crystal & symmetry & case & measured & method & remark & result \\
\hline
PtFr2F5 & #123 & - & - & r2SCAN & doubtful: the k-mesh, or the interpolation on it, may be too coarse & reflectivity at 589 nm 1.471 %; optical constant n at 589 nm 0.791; Im(ñ) at 589 nm 0.060 \\
C4H12F4O2S2Pb2 & #2 & at a pressure of 4.5 GPa & - & LDA & doubtful & effective mass of electrons 1.64 m₀ \\
BaSrLaTaO6 & Cm & -1.5% uniaxial strain along [001] & - & TM & - & calculated smallest direct gap 3.923 eV \\
AlTi4GeC2 & #187 & - & - & PET-OMat-S (machine-learned potential) & - & E_form -0.8 eV/atom \\
P4SeO7 & P-1 & at 6 GPa & - & rev-vdW-DF2 & - & V/N 13 A^3/atom \\
PtPdTi10 & #12 & - & - & HSE06 & - & E_form -0.3 eV/atom \\
HfPd2Ge2 & #139 & - & - & MS0 & - & V/N 16 A^3/atom \\
Sc2Si3 & #71 & - & - & r2SCAN & - & electronic DOS in a window of about ±0.2 eV centered on the Fermi energy 0.232 states/eV per atom \\
Ga2Ca & #166 & - & Ga2Ca (P63/mmc): formation enthalpy -116 kJ/mol (give or take 0.05, at 298 K, by liquid-gallium solution calorimetry) & AM05 & doubtful: it includes the strain energy of another functional's geometry & E_form -0.2 eV/atom \\
COS & R3m & at 1.5 GPa & COS (R3m): refractive index 1.574 (film, at 670 nm, 50 K, two-angle laser interferometry) & G0W0+BSE & - & electron–hole binding energy of the lowest direct excitonic state 3.405 eV; spectral position of the lowest-energy bright exciton 7.383 eV; refractive index at 589 nm including excitonic effects 1.699 \\
Sn4Pt3RhLa2 & #115 & at a pressure of 6 GPa & - & HSE06 & - & electronic DOS in a window of about ±0.2 eV centered on the Fermi energy 0.391 states/eV per atom \\
Hf2Zr2CrN5 & Immm & spins alternating (110) planes & - & r2SCAN & doubtful: this method may have relaxed the cell to another structure than the given one & electronic DOS in a window of about ±0.4 eV centered on the Fermi energy 0.306 states/eV per atom; degree of spin polarisation around E_F -1.50 %; maximum site-projected spin moment 3.061 μ_B; total energy with respect to the ferromagnetically initialized calculation 172.8 meV per Cr atom \\
HgPb7Se7Te & #156 & - & - & r2SCAN & - & E_form -0.5 eV/atom \\
Bi2Se3O10 & #15 & - & volume 14.59 Å³/atom (173 K, diffraction) & MACE-MPA-0 (machine-learned potential) & - & V/N 16 A^3/atom \\
IBr3 & #2 & at a pressure of 4 GPa & - & r2SCAN+D3(BJ) & - & V/N 29 A^3/atom \\
Cs3TaSe3Te & Cmc21 & - & - & PET-OMat-S (machine-learned potential) & - & G_VRH 4.64 GPa; aggregate Young's modulus Y (VRH) 12.17 GPa; Poisson's ratio (Voigt–Reuss–Hill average) 0.311; polycrystalline longitudinal sound velocity 1.969 km s⁻¹; polycrystalline transverse sound velocity 1.030 km s⁻¹; Debye temperature Θ_D from the average sound velocity 96.60 K \\